Simulation summary

## VTaGe (space group P-62m, hexagonal)
GGA-PBEsol results
E_f: -0.38 eV/atom

## Cu4In5Sn3 (space group I-42m, tetragonal)
GGA-PBEsol results
E_f: -0.04 eV/atom

## BaPtO3 (space group C2/m, monoclinic)
MACE-MPA-0+D3(BJ) (machine-learned potential) results
E_f: -1.67 eV/atom

## ZnCu4NiSe8 (space group R3m, rhombohedral)
PET-OMat-S (machine-learned potential) results
E_f: -0.11 eV/atom

## Ca2ZnNAs (space group P4/mmm, tetragonal)
OFR2 results
remark: doubtful: it includes the strain energy of another functional's geometry
E_f: -0.92 eV/atom

## Pd4Au3In2 (space group C2/m, monoclinic)
AM05 results
remark: doubtful: it includes the strain energy of another functional's geometry
E_f: -0.36 eV/atom

## Ti4PtZn (space group P4/mmm, tetragonal)
SevenNet-l3i5 (machine-learned potential) results
E_f: -0.49 eV/atom

## Pt7Ag4 (space group C2/m, monoclinic)
HSE results
remark: doubtful: it includes the strain energy of another functional's geometry
E_f: -0.04 eV/atom

## BaNi2SnSb (space group P4/nmm)
PET-OMat-S (machine-learned potential) results
E_f: -0.46 eV/atom

## Ti3InAl4N8 (space group P3m1, trigonal)
GGA-PBEsol results
E_f: -1.16 eV/atom

## Zr6CN2 (space group P-31m)
r²SCAN+SOC results
remark: doubtful: it includes the strain energy of another functional's geometry
E_f: -1.15 eV/atom

## La2Mn5B4 (space group Fmmm, orthorhombic)
GGA-PBEsol results
E_f: -0.25 eV/atom

## Ba4Pt4Ga6SnPb (space group P1)
r²SCAN results
E_f: -0.77 eV/atom

## Hf6Zr2N (space group Fm-3m)
HSE results
remark: doubtful: it includes the strain energy of another functional's geometry
E_f: -0.35 eV/atom

## Mo5Pt4 (space group I4/mmm, tetragonal)
r²SCAN results
E_f: -0.21 eV/atom

## Al4N2PAs (space group P3m1, trigonal)
r²SCAN results
E_f: -0.75 eV/atom

## HfPt2S2Se4 (space group C2/m, monoclinic)
SevenNet-l3i5+D3(BJ) (machine-learned potential) results
E_f: -0.76 eV/atom

## Mg2Pt (space group I4/mcm)
HSE results
remark: doubtful: it includes the strain energy of another functional's geometry
E_f: -0.80 eV/atom
measured: formation enthalpy -195.6 kJ/mol (powder, 298 K, solution calorimetry in tin)

## ordered CsCl0.75Br0.25 (space group I4/mmm, tetragonal)
HSE results
E_f: -2.05 eV/atom

## ordered Al1.5Ga0.5S3 (space group Cm, monoclinic)
LDA results
remark: doubtful: it includes the strain energy of another functional's geometry
E_f: -1.05 eV/atom

## TiV2 (space group P63/mmc, hexagonal)
r²SCAN+D3(BJ) results
E_f: 0.09 eV/atom

## Hf4ON4 (space group I4/m, tetragonal)
MACE-MPA-0 (machine-learned potential) results
E_f: -2.05 eV/atom

## Ce2Pd2Cd (space group P4/mbm)
SevenNet-0 (machine-learned potential) results
E_f: -0.67 eV/atom

## Ga6As3P2Sb (space group Cm, monoclinic)
r²SCAN results
E_f: -0.26 eV/atom

## Pb5CdS6 (space group P-3m1)
HSE results
E_f: -0.57 eV/atom

## LaYBiTe (space group R3m, rhombohedral)
HSE results
remark: doubtful: it includes the strain energy of another functional's geometry
E_f: -1.47 eV/atom

## BaSrCaAg3O6 (space group Cm, monoclinic)
LAK results
remark: doubtful: it includes the strain energy of another functional's geometry
E_f: -1.69 eV/atom

## RbAgH2Br4 (space group I222, orthorhombic)
GGA-PBEsol results
E_f: -0.77 eV/atom

## NiNb2S4TeSe (space group P-1, triclinic)
LDA results
remark: doubtful: it includes the strain energy of another functional's geometry
E_f: -0.82 eV/atom

## RuSeTe (space group P213, cubic)
HSE results
E_f: -0.60 eV/atom

## MgCdZnO3 (space group C2/m, monoclinic)
SevenNet-0 (machine-learned potential) results
E_f: -1.66 eV/atom

## AuAg5Zn6 (space group Cmmm, orthorhombic)
r²SCAN+D3(BJ) results
remark: doubtful: it includes the strain energy of another functional's geometry
E_f: -0.07 eV/atom